[B1WC] face-centered cubic argon: calculated smallest direct gap = 10.28 eV [measured: band gap = 14.19 eV (fcc)]
[WC] zinc blende beryllium selenide (F-43m), biaxially strained by -3% in the (111) plane: calculated smallest direct gap = 4.048 eV [measured: unstrained BeSe (zincblende, F-43m): smallest direct gap = 5.5 eV (direct gap at zone centre)]
[rVV10] C₁₀H₁₀Br₄N₂Zn (P2₁/c), in the C₁₀H₁₀Cl₄N₂Zn lattice: calculated smallest direct gap = 1.659 eV
[DFT-HSE06] Lu2Si2O7 (C2/m): calculated smallest direct gap = 6.507 eV, hole mass (harmonic mean over directions) = 2.541 m_e [measured: optical gap = 7.15 eV (10 K, exciton peak in synchrotron VUV luminescence excitation)]
[r2SCAN+rVV10] Rb₂Ge₂Se₅ (P2₁/c), in the K₂Ge₂Se₅ lattice: calculated smallest direct gap = 2.294 eV
[DFT-PBEsol] Ruddlesden–Popper Sr₃Ti₂O₇ (I4/mmm): calculated smallest direct gap = 2.156 eV
[DD-r2SCANH] LuAlH₆ (R-3m): calculated smallest direct gap = 4.078 eV
[DFT-HSE06] SnGeSSe (Pm), [100]–[001] shear strain: +2.25%: calculated smallest direct gap = 0.989 eV, hole mass (harmonic mean over directions) = 0.719 m_e
[DFT-HSE06] CdHgSi₂P₄ (I-4), in the MgHgSi₂P₄ lattice: calculated smallest direct gap = 1.895 eV, hole mass (harmonic mean over directions) = 0.282 m_e
[HSE12] cubic hafnium oxide (Fm-3m): calculated smallest direct gap = 5.926 eV [measured: HfO2 (monoclinic, P21/c): smallest direct gap = 5.61 eV (powder, 300 K, diffuse reflectance)]
[HSE06+D3] C4Cl3CoO4Sn (R3): calculated smallest direct gap = 4.484 eV
[DFT-HSE06] GaAl₂P₃ (Cc), +2% axial strain in the [100] direction: calculated smallest direct gap = 2.690 eV, hole mass (harmonic mean over directions) = 0.311 m_e, energy relative to the unstrained cell = 3.472 meV/atom, uniaxial stress, positive in tension = 2.767 GPa
[PBEsol0] Zn₅In₂S₈ (I-4m2), +1.6% axial strain in the [110] direction: calculated smallest direct gap = 3.138 eV [measured: unstrained Zn5In2S8 (P3m1): band gap = 2.88 eV (powder, diffuse reflectance)]
[DFT-HSE06] BaTeF₆ (C2): calculated smallest direct gap = 6.038 eV, median energy of the optical transitions = 11.83 eV
[DFT-r2SCAN] BeHgZn₈Se₆Te₄ (C2): calculated smallest direct gap = 1.420 eV
[DFT-r2SCAN] Cd₂Mg₄S₅Se (P3m1), [11-20]–[0001] shear strain: +4.5%: calculated smallest direct gap = 1.781 eV
[DFT (LDA)] TiOF2 (P4/mmm): calculated smallest direct gap = 2.140 eV
[SCAN0] K₂CAs₂ (I4/mmm): calculated smallest direct gap = 2.950 eV, median energy of the optical transitions = 4.297 eV
[DFT (LDA)] C₉H₁₁NS₃ (P1): calculated smallest direct gap = 2.756 eV
[r2SCAN+D3(BJ)] K₂BiSbO₄ (C2): calculated smallest direct gap = 2.095 eV
[HSE06+D3] carbon dioxide (CO₂) (Pbcn): calculated smallest direct gap = 8.351 eV
[DD-r2SCANH] Be₂Si₂NAs₃ (C2): calculated smallest direct gap = 1.594 eV, median energy of the optical transitions = 5.425 eV
[DFT-r2SCAN] Cu₂CdGeSe₂Te₂ (C2), biaxially strained by -0.8% in the (010) plane: calculated smallest direct gap = 0.149 eV
[DFT-HSE06] HgCd3Zn4Te8 (R3m), +1.2% shear strain between [0001] and [1-100]: calculated smallest direct gap = 1.360 eV, energy relative to the unstrained cell = 0.253 meV/atom, shear stress = 0.202 GPa
[r2SCANh] Ba₂LaTaO₆ (R-3), biaxially strained by -1.5% in the (11-20) plane (remark: doubtful: the cells may differ in a second way, such as a distortion that only some of them made, so their differences needn't come from the stated change): calculated smallest direct gap = 5.081 eV
[DFT-HSE06] La₄PdO₇ (C2/m), -0.5% axial strain in the [001] direction: calculated smallest direct gap = 2.580 eV, energy relative to the unstrained cell = 0.176 meV/atom, uniaxial stress, positive in tension = -0.593 GPa
[HSE06+D3(BJ)] CI₃F₃Si (C2/m): calculated smallest direct gap = 3.643 eV
[optB86b-vdW] N-Nb2O5 (C2/m), +3% biaxial strain in the (100) plane: calculated smallest direct gap = 2.084 eV [measured: unstrained Nb2O5 (orthorhombic, Pbam): band gap = 3.5 eV]
[DFT (LDA)] C10H10Br6IN2P (C2/m), at 2 GPa: calculated smallest direct gap = 0.415 eV
[DFT-PBEsol] Fr2PtH4 (I4/mmm): calculated smallest direct gap = 2.423 eV
[DFT-HSE06] Y₅N₃O₃ (Pmm2): calculated smallest direct gap = 3.510 eV
[MVS] calcium tungstate (CaWO₄) (R-3m), in the CaUO₄ lattice: calculated smallest direct gap = 2.426 eV